Experiment gives FeNi4 (Fm-3m) a saturation magnetisation of 1.04 T (298 K). DFT-r2SCAN gives FeNi4 [P4/mmm] a maximum on-site magnetic moment of 3.19 μB, a volume magnetization μ_0M of 1.30 T, a Fermi-level spin polarization magnitude of 60 % and an energy of the lowest non-ferromagnetic order relative to the ferromagnetic state of 14 meV per magnetic atom.

When MnO2 (P42/mnm) is measured, the ordered moment is 2.34 μB (rutile, for Mn, neutron scattering). DFT-PBEsol gives beta-MnO2 [P42/mnm] a maximum on-site magnetic moment of 2.14 μB, a volume magnetization μ_0M of 0.00 T and an energy of the lowest non-ferromagnetic order relative to the ferromagnetic state of -133 meV per magnetic atom.

OFR2 gives Ni7Tc [Fm-3m] a maximum on-site magnetic moment of 0.84 μB, a volume magnetization μ_0M of 0.50 T, a Fermi-level spin polarization magnitude of 24 % and an energy of the lowest non-ferromagnetic order relative to the ferromagnetic state of 61 meV per magnetic atom.

DFT-r2SCAN predicts that TmMn6Sn6 [P6/mmm] (remark: 4f moments left out) has a maximum on-site magnetic moment of 3.62 μB, a volume magnetization μ_0M of 0.00 T, a Fermi-level spin polarization magnitude of 0.00 % and an energy of the lowest non-ferromagnetic order relative to the ferromagnetic state of -6 meV per magnetic atom.

r²SCAN+U gives GeMn2O4 [Pbam] a maximum on-site magnetic moment of 4.19 μB, a volume magnetization μ_0M of 0.00 T and an energy of the lowest non-ferromagnetic order relative to the ferromagnetic state of -75 meV per magnetic atom.

DFT-r2SCAN predicts that TcFe3Si8 [P4/mmm] (remark: the magnetic order is undecided) has a maximum on-site magnetic moment of 0.76 μB, a volume magnetization μ_0M of 0.00 T, a Fermi-level spin polarization magnitude of 0.00 % and an energy of the lowest non-ferromagnetic order relative to the ferromagnetic state of -12 meV per magnetic atom.

r²SCAN+U predicts that alpha-F4Mn (remark: the magnetic order is undecided) has a maximum on-site magnetic moment of 2.36 μB, a volume magnetization μ_0M of 0.00 T and an energy of the lowest non-ferromagnetic order relative to the ferromagnetic state of 0.0 meV per magnetic atom.

DFT-r2SCAN gives CoGeMn3 [P213] (remark: the magnetic order is undecided) a maximum on-site magnetic moment of 3.81 μB, a volume magnetization μ_0M of 1.41 T, a Fermi-level spin polarization magnitude of 11 % and an energy of the lowest non-ferromagnetic order relative to the ferromagnetic state of -18 meV per magnetic atom.

DFT-r2SCAN predicts that HfTaV4 [F-43m] (remark: the magnetic order is undecided) has a maximum on-site magnetic moment of 0.30 μB, a volume magnetization μ_0M of 0.24 T, a Fermi-level spin polarization magnitude of 56 % and an energy of the lowest non-ferromagnetic order relative to the ferromagnetic state of 1 meV per magnetic atom.

DFT-r2SCAN gives AlC2Cr3 [P63/mmc] a maximum on-site magnetic moment of 1.80 μB, a volume magnetization μ_0M of 0.42 T, a Fermi-level spin polarization magnitude of 8 % and an energy of the lowest non-ferromagnetic order relative to the ferromagnetic state of -30 meV per magnetic atom.

DFT-HSE06 gives MgCr3VS8 [R3m] a maximum on-site magnetic moment of 2.80 μB, a volume magnetization μ_0M of 0.43 T and an energy of the lowest non-ferromagnetic order relative to the ferromagnetic state of 10 meV per magnetic atom.

DFT-r2SCAN predicts that SmCo4Cu [P-6m2] (remark: 4f moments left out) has a maximum on-site magnetic moment of 1.77 μB, a volume magnetization μ_0M of 0.81 T, a Fermi-level spin polarization magnitude of 63.9 % and an energy of the lowest non-ferromagnetic order relative to the ferromagnetic state of 45 meV per magnetic atom.

DFT-r2SCAN predicts that Fe5B [P-6m2] has a maximum on-site magnetic moment of 3.00 μB, a volume magnetization μ_0M of 2.27 T, a Fermi-level spin polarization magnitude of 57 % and an energy of the lowest non-ferromagnetic order relative to the ferromagnetic state of 29 meV per magnetic atom.

DFT-r2SCAN predicts that Co3FeNi3 [R3] has a maximum on-site magnetic moment of 3.00 μB, a volume magnetization μ_0M of 1.58 T, a Fermi-level spin polarization magnitude of 66 % and an energy of the lowest non-ferromagnetic order relative to the ferromagnetic state of 118 meV per magnetic atom.

DFT-r2SCAN gives ZrFe4Al8 [I4/mmm] a maximum on-site magnetic moment of 1.89 μB, a volume magnetization μ_0M of 0.40 T, a Fermi-level spin polarization magnitude of 8 % and an energy of the lowest non-ferromagnetic order relative to the ferromagnetic state of 14 meV per magnetic atom.

r²SCAN+U gives O39Sr16V12 [P1] (remark: the magnetic order is undecided) a maximum on-site magnetic moment of 1.31 μB, a volume magnetization μ_0M of 0.03 T and an energy of the lowest non-ferromagnetic order relative to the ferromagnetic state of -8 meV per magnetic atom.

DFT-r2SCAN predicts that Mn2FeGe3 [P212121] has a maximum on-site magnetic moment of 2.93 μB, a volume magnetization μ_0M of 1.04 T, a Fermi-level spin polarization magnitude of 8 % and an energy of the lowest non-ferromagnetic order relative to the ferromagnetic state of 17 meV per magnetic atom.

DFT-HSE06 predicts that KCrV2O7 [P2/c] (remark: the magnetic order is undecided) has a maximum on-site magnetic moment of 2.42 μB, a volume magnetization μ_0M of 0.26 T and an energy of the lowest non-ferromagnetic order relative to the ferromagnetic state of 0.0 meV per magnetic atom.

DFT-r2SCAN gives Ba2NbO4 [I4/mmm] a maximum on-site magnetic moment of 0.25 μB, a volume magnetization μ_0M of 0.00 T, a Fermi-level spin polarization magnitude of 0.00 % and an energy of the lowest non-ferromagnetic order relative to the ferromagnetic state of -10 meV per magnetic atom.

DFT-PBEsol predicts that BMn6Si2 [P-62m] (remark: the magnetic order is undecided) has a maximum on-site magnetic moment of 1.80 μB, a volume magnetization μ_0M of 0.00 T, a Fermi-level spin polarization magnitude of 0.00 % and an energy of the lowest non-ferromagnetic order relative to the ferromagnetic state of -2 meV per magnetic atom.

r²SCAN+U+rVV10 gives Cl6Mg2V [C2/m] a maximum on-site magnetic moment of 2.50 μB and an energy of the lowest non-ferromagnetic order relative to the ferromagnetic state of -1 meV per magnetic atom.

DFT-r2SCAN gives O4ScV2 [I41/amd] a maximum on-site magnetic moment of 1.80 μB, a volume magnetization μ_0M of 0.00 T, a Fermi-level spin polarization magnitude of 0.00 % and an energy of the lowest non-ferromagnetic order relative to the ferromagnetic state of -115 meV per magnetic atom.

DFT-r2SCAN gives EuIr4Sm [F-43m] (remark: 4f moments left out) a maximum on-site magnetic moment of 6.65 μB, a volume magnetization μ_0M of 0.67 T, a Fermi-level spin polarization magnitude of 64 % and an energy of the lowest non-ferromagnetic order relative to the ferromagnetic state of 20 meV per magnetic atom.

DFT-r2SCAN gives CuGd3O6 [P-1] a maximum on-site magnetic moment of 6.85 μB, a volume magnetization μ_0M of 0.00 T and an energy of the lowest non-ferromagnetic order relative to the ferromagnetic state of -4 meV per magnetic atom.

As measured, Al8CaFe4 (I4/mmm) has an ordered moment of 0.714 μB (for Fe, 4 K, neutron powder diffraction). DFT-r2SCAN predicts that Al8CaFe4 [I4/mmm] has a maximum on-site magnetic moment of 2.13 μB, a volume magnetization μ_0M of 0.48 T, a Fermi-level spin polarization magnitude of 35 % and an energy of the lowest non-ferromagnetic order relative to the ferromagnetic state of 26 meV per magnetic atom.

DFT-HSE06 gives GeMn3O6 [R3] (remark: the magnetic order is undecided) a maximum on-site magnetic moment of 4.13 μB, a volume magnetization μ_0M of 0.00 T and an energy of the lowest non-ferromagnetic order relative to the ferromagnetic state of -50 meV per magnetic atom.

DFT-HSE06 predicts that Bi2CoFeO6 [R3] has a maximum on-site magnetic moment of 3.93 μB, a volume magnetization μ_0M of 0.00 T and an energy of the lowest non-ferromagnetic order relative to the ferromagnetic state of -10 meV per magnetic atom.

DFT-HSE06 predicts that Mn3TeO6 [R-3] has a maximum on-site magnetic moment of 4.20 μB, a volume magnetization μ_0M of 0.00 T and an energy of the lowest non-ferromagnetic order relative to the ferromagnetic state of -19 meV per magnetic atom.

DFT-r2SCAN predicts that Sc5ZrCu4 [P4mm] (remark: the magnetic order is undecided) has a maximum on-site magnetic moment of 0.25 μB, a volume magnetization μ_0M of 0.05 T, a Fermi-level spin polarization magnitude of 5 % and an energy of the lowest non-ferromagnetic order relative to the ferromagnetic state of 0.0 meV per magnetic atom.

DFT-r2SCAN gives Bi2Fe [I4/mcm] a maximum on-site magnetic moment of 2.98 μB, a volume magnetization μ_0M of 0.00 T, a Fermi-level spin polarization magnitude of 0.00 % and an energy of the lowest non-ferromagnetic order relative to the ferromagnetic state of -16 meV per magnetic atom.

DFT-r2SCAN gives Al3IrZr2 [P63/mmc] a maximum on-site magnetic moment of 0.38 μB, a volume magnetization μ_0M of 0.16 T, a Fermi-level spin polarization magnitude of 31 % and an energy of the lowest non-ferromagnetic order relative to the ferromagnetic state of 16 meV per magnetic atom.

DFT-r2SCAN predicts that Ge2La3Zn2 [Immm] has a maximum on-site magnetic moment of 0.23 μB, a volume magnetization μ_0M of 0.00 T, a Fermi-level spin polarization magnitude of 0.00 % and an energy of the lowest non-ferromagnetic order relative to the ferromagnetic state of -10 meV per magnetic atom.